Q: What does BEEF-vdW give for BaCaAg<sub>2</sub>As<sub>2</sub> [P-3m1, no. 164] (uniaxial strain ε = -1.5% along [11-20])?
A: The calculated band gap is 0.0 eV.

Task: estimate the DFT (r2SCAN) result for Pb4SnS3Se2 [I4/mmm] (+2% uniaxial strain along [110], other dimensions held).
Answer: calculated band gap 0.4 eV

Task: estimate the HSE06@PBE result for SiS2-type beryllium chloride.
Answer: calculated band gap 7.9 eV

Q: What does r²SCANh give for C<sub>4</sub>H<sub>16</sub>Cl<sub>6</sub>N<sub>2</sub>Pt [Immm, no. 71] (pressure: 8 GPa)?
A: The calculated band gap is 2.8 eV.

Task: estimate the hybrid DFT (HSE06) result for CuScS<sub>2</sub> [P-4m2, no. 115] (same cell size and shape as CuInS<sub>2</sub>).
Answer: calculated band gap 2.4 eV
Experimentally, unstrained CuScS2 (P3m1) has a band gap of 2.05 eV (powder, diffuse reflection spectroscopy).

Q: What does HSE06+D3 give for ordered SiS<sub>1.5</sub>Se<sub>0.5</sub> [P-1, no. 2] (P-1 atomic arrangement with 50% mixed pairs)?
A: The calculated band gap is 3.7 eV.

Task: estimate the DFT (LDA) result for Ag<sub>2</sub>CdSiSTe<sub>3</sub> [Cm, no. 8] (remark: doubtful: the gap is so narrow that the bands may be crossed or inverted).
Answer: calculated band gap 0.1 eV

Task: estimate the MVS result for TaPt<sub>4</sub>Se<sub>10</sub> [C2/m, no. 12].
Answer: calculated band gap 0.0 eV

Q: What does GW (G₀W₀@r²SCAN) give for MgZn<sub>4</sub>SSe<sub>4</sub> [R3m, no. 160] (+0.75% (10-10) biaxial strain)?
A: The calculated band gap is 2.8 eV.

Task: estimate the hybrid DFT (HSE06) result for PbSi6CGe6 [Cm] (+1% biaxial strain in the (001) plane, other dimensions held).
Answer: calculated band gap 0.0 eV

Q: What does hybrid DFT (HSE06) give for chalcopyrite AgInSe2 [I-42d] (+2.4% uniaxial strain along [001], other dimensions held)?
A: The calculated band gap is 1.0 eV.
As measured, unstrained AgInSe2 (chalcopyrite, I-42d) has a band gap of 1.23 eV (100 K, optical absorption).

Task: estimate the BEEF-vdW result for Hf3PdCoAgAl3 [P-6] (on the lattice of Hf3PdCoCuAl3).
Answer: calculated band gap 0.0 eV